{"formula": "ordered Sc₀.₅Ga₀.₅N", "sg": "P3m1, No. 156", "xc": "optB88-vdW", "cell volume per atom [Å³/atom]": 13}
{"formula": "Nb3CO2", "sg": "P-3m1", "xc": "PBEsol", "E_form [eV/atom]": -1.3}
{"formula": "SrCaNb2O6", "sg": "P4/mmm", "xc": "r²SCAN", "density of states within about 0.2 eV of the Fermi energy [states/eV per atom]": 0.238}
{"formula": "WTa", "sg": "Cmmm, No. 65", "xc": "PBEsol", "remark": "doubtful: it includes the strain energy of another functional's geometry", "total energy with respect to the P2/m structure [meV per atom]": -11.90}
{"formula": "ordered Ga₀.₂Al₀.₈P", "sg": "Imm2, No. 44", "xc": "MACE-MPA-0+D3(BJ) (machine-learned potential)", "lowest ω_opt(Γ) (< 0 if imaginary) [cm-1]": 85.60}
{"formula": "Pb2GaNbO6", "sg": "P4/mmm", "xc": "PBEsol", "remark": "doubtful", "conduction-band effective mass [mₑ]": 0.40}
{"formula": "ZrHf₃S₆Se₂", "sg": "Cm, No. 8", "xc": "vdW-DF-C09", "calculated lowest direct band-gap energy E_dir [eV]": 0.450}
{"formula": "Mn2As", "sg": "P4/nmm", "case": "spins alternating (110) planes", "xc": "PBEsol", "cell volume per atom [Å³/atom]": 13, "observed": "Mn2As (P4/nmm): volume 14.86 Å³/atom (diffraction)"}
{"formula": "Pd₂FeMn", "sg": "I4̄m2, No. 119", "xc": "WC", "density of states within about 0.2 eV of the Fermi energy [states/eV per atom]": 0.671, "mean carrier speed at the Fermi energy [10⁵ m/s]": 3.052, "degree of spin polarisation around E_F [%]": 49.48, "largest atomic spin magnetic moment [μ_B]": 3.500}
{"formula": "Cd3BeS3Se", "sg": "R3m", "case": "+3% shear strain between [1-100] and [11-20]", "xc": "r²SCAN", "mean distance to the closest neighbouring atom [Å]": 2.312, "d_min(Be–first shell) [Å]": 2.141, "longest Be–neighbour distance in the first coordination sphere [Å]": 2.292}
{"formula": "Al₂BN₃", "sg": "P6₃mc, No. 186", "case": "at p = 12 GPa", "xc": "r²SCAN", "ΔV/V [%]": -4.491}
{"formula": "Cu₃Ga", "sg": "Pm3̄m, No. 221", "xc": "LDA", "E_form [eV/atom]": -0.1}